{"compound": "SrCaN", "space_group": "P2/m, no. 10", "method": "r²SCAN", "theoretical band gap [eV]": 0.0}
{"compound": "Ga2InN3", "space_group": "P-3m1", "system": "(10-10) surface, 10.7 Å film", "method": "revPBE", "remark": "doubtful: it includes the strain energy of another functional's geometry", "surface energy [J/m²]": 1.6}
{"compound": "ZnSnAsP", "space_group": "Cc", "system": "neutral P vacancy, 32-atom cell, from the pure elements", "method": "SevenNet-l3i5 (machine-learned potential)", "defect formation energy [eV]": 1.4}
{"compound": "(11-20) MoRu surface", "space_group": "P-6m2, no. 187", "system": "6.8 Å slab", "method": "PET-OMAD-S (machine-learned potential)", "surface energy [J/m²]": 2.9}
{"compound": "(110) AuLiGa surface", "space_group": "F-43m, no. 216", "system": "10.6 Å slab", "method": "GGA-PBEsol", "work function [eV]": 3.5}
{"compound": "V3Si4As2", "space_group": "C222, no. 21", "method": "GGA-PBEsol", "volume [Å³ per atom]": 13}
{"compound": "L11 PtAg", "space_group": "R-3m", "method": "GGA-PBE", "density of states within about 0.2 eV of the Fermi level [states/eV per atom]": 0.397, "mean Fermi velocity [10⁵ m/s]": 8.473}
{"compound": "hexagonal graphite (carbon)", "system": "O at a substitutional site (OC) (site 1 of 2), +3% biaxial strain in the (0001) plane, 1/48 doping", "method": "r²SCAN+rVV10", "theoretical gap between filled and empty levels [eV]": 0.000}
{"compound": "ordered Cd0.2Mg0.8O", "space_group": "Cm, no. 8", "method": "SevenNet-0 (machine-learned potential)", "energy of formation [eV per atom]": -2.3}
{"compound": "YNbO4", "space_group": "P21", "method": "HSE06", "theoretical band gap [eV]": 4.1, "experimental value": "YNbO4 (monoclinic fergusonite, C2/c): band gap = 4.55 eV (powder, UV-vis diffuse reflectance)"}
{"compound": "TiVGeSi3", "space_group": "C222, no. 21", "method": "r²SCAN", "volume [Å³ per atom]": 14}
{"compound": "ordered Sc0.8Ga0.2N", "space_group": "R-3m, no. 166", "system": "Ge incorporated on the Ga sublattice (GeGa), 1 out of 4", "method": "GGA-PBEsol", "substitution energy [eV]": 0.6}
{"compound": "potassium fluoride (KF)", "space_group": "Fm-3m, no. 225", "system": "(001) surface plane, 5.3 Å slab", "method": "LDA", "theoretical smallest direct gap [eV]": 5.338, "experimental value": "bulk KF (rocksalt, Fm-3m): band gap = 10.9 eV (80 K, direct, Γ15(3/2)-Γ1 interband threshold, optical absorption)"}
{"compound": "cubic strontium disilicide", "system": "neutral Si vacancy (VSi), Sr-rich case, periodic cell with 24 atoms", "method": "GGA-PBEsol", "defect formation energy [eV]": 0.5}
{"compound": "Ti3NbN4", "space_group": "P4/mmm, no. 123", "method": "MACE-MPA-0 (machine-learned potential)", "shear modulus (Hill average) [GPa]": 142.4, "Young's modulus (Hill average) [GPa]": 361.8, "elastic constant C11 [GPa]": 447.4, "elastic constant C12 [GPa]": 240.7, "elastic constant C13 [GPa]": 108.7, "elastic constant C33 [GPa]": 553.8}
{"compound": "(100) In5Sb4Bi surface", "space_group": "Imm2, no. 44", "system": "4.7 Å slab", "method": "AM05", "remark": "doubtful: it includes the strain energy of another functional's geometry", "surface energy [J/m²]": 0.3}
{"compound": "SnPtSe4", "space_group": "P-3m1, no. 164", "system": "Bi incorporated on the Se sublattice (BiSe) (next to 3 Sn), 1 out of 16", "method": "rSCAN", "remark": "doubtful: it includes the strain energy of another functional's geometry", "substitution energy [eV]": 1.7}
{"compound": "HfSSe", "system": "sheet", "method": "HSE06", "remark": "doubtful", "ionization potential [eV]": 6.1}
{"compound": "α-quartz SiO2", "space_group": "P3121", "system": "(0001) surface, 9.2 Å film", "method": "PBE+D3", "remark": "doubtful: it includes the strain energy of another functional's geometry", "surface energy [J/m²]": 2.2, "experimental value": "SiO2 (quartz, P3121): mean surface energy = 0.78 J/m² (powder)"}
{"compound": "Hg2ZnS2Se", "space_group": "P3m1, no. 156", "method": "GGA-PBE", "lattice constant a [Å]": 4.157, "lattice constant c [Å]": 10.35}
{"compound": "titania (TiO2)", "system": "(110) thin film, with a thickness of about 10 Å", "method": "GGA-PBE", "ionization potential [eV]": 7.4}
{"compound": "HfTiGeSi3", "space_group": "C2, no. 5", "system": "neutral B at an interstitial site (B(i)), 36-atom host supercell, chemical potentials taken from the elemental phases", "method": "GGA-PBEsol", "defect formation energy [eV]": 0.6}
{"compound": "GaAl2N3", "space_group": "Cm", "system": "neutral Ga vacancy (site 1 of 2), 36-atom cell", "method": "GGA-PBE", "net spin moment of the cell [μB]": 3.001, "largest spin moment on one atom [μB]": 0.436}
{"compound": "ordered GaTe0.5Se0.5", "space_group": "R3m, no. 160", "system": "neutral Se vacancy (VSe), 28-atom host supercell", "method": "HSE06@PBE", "theoretical widest gap near the Fermi level [eV]": 0.514, "theoretical gap between filled and empty levels [eV]": 0.514, "experimental value": "GaTe0.5Se0.5 (alloy, monoclinic, C2/m): band gap = 1.8 eV (nanostructure, photoluminescence)"}
{"compound": "(100) tetragonal tungsten silicide surface", "space_group": "I4/mmm, no. 139", "system": "8.1 Å slab", "method": "PET-OMAD-S (machine-learned potential)", "surface energy [J/m²]": 2.8}
{"compound": "Si2CGe", "space_group": "Pmn21, no. 31", "method": "PET-OMat-S (machine-learned potential)", "energy of formation [eV per atom]": 0.2}
{"compound": "Co3Ni2Si10", "space_group": "C2/m, no. 12", "system": "neutral Si vacancy (VSi) (site 3 of 5), 45-atom host supercell", "method": "r²SCAN", "mean outward shift of the defect site's first shell of neighbours [Å]": -0.023, "largest shift of a host atom [Å]": 0.041}
{"compound": "Pt2GeSi", "space_group": "P21/m", "system": "(010) surface, 5.5 Å film", "method": "rSCAN", "density of states within about 0.2 eV of the Fermi level [states/eV per atom]": 0.449}
{"compound": "AuCuSn8", "space_group": "C222, no. 21", "system": "Li incorporated on the Cu sublattice (LiCu), 1 out of 4", "method": "GGA-PBE", "density of states within about 0.4 eV of the Fermi level [states/eV per atom]": 0.417}
{"compound": "Al8Te3Se3S2", "space_group": "Pm, no. 6", "method": "PBE+D3(BJ)", "energy of formation [eV per atom]": -0.5}
{"compound": "TiCrCN", "space_group": "R3m, no. 160", "system": "neutral C vacancy (VC), 28-atom host supercell", "method": "GGA-PBE", "remark": "not the ground state", "density of states within about 0.4 eV of the Fermi level [states/eV per atom]": 0.582, "spin polarisation near the Fermi level [%]": 34.48, "net spin moment of the cell [μB]": 12.63, "largest spin moment on one atom [μB]": 1.875}
{"compound": "ordered MoS0.5Se1.5", "space_group": "C2/m, no. 12", "system": "freestanding sheet, number of layers: 2", "method": "PBE+D3(BJ)", "electron affinity [eV]": 3.8}